Calculated properties

Rb2LiBi [Cmcm, no. 63] was studied in DFT-HSE06, where its volume equals 41.6 Å³/atom. Within DFT-r2SCAN, Ba3SSe2 [Immm] is found to have a volume of 35.5 Å³/atom. In the lab, unstrained MnGa2S4 (C2/c) shows a volume of 20.77 Å³/atom (diffraction). MnGa2S4 [I-4] (+1.5% biaxial strain in the (001) plane) was studied in DFT-r2SCAN, where its volume equals 22.1 Å³/atom. Experimentally, AlNi (Pm-3m) has a volume of 11.96 Å³/atom (diffraction). AlNi [R-3m, no. 166] was studied in r2SCAN+rVV10, where its volume equals 12.1 Å³/atom. Within DFT-r2SCAN, AlIn2Se2O2 [C2/m, no. 12] is found to have a volume of 17.6 Å³/atom. LaPdSi [I41md, no. 109] (+0.75% uniaxial strain along [110]) was studied in DFT-HSE06, where its volume equals 22.4 Å³/atom. Experimentally, unstrained SiC (P3m1) has a volume of 10.33 Å³/atom (diffraction). Within MACE-MPA-0 (machine-learned potential), 15R-silicon carbide (+1.6% biaxial strain in the (11-20) plane) is found to have a volume of 10.8 Å³/atom. Within PET-OMAD-S (machine-learned potential), YScCTe [P-6m2, no. 187] is found to have a volume of 19.6 Å³/atom.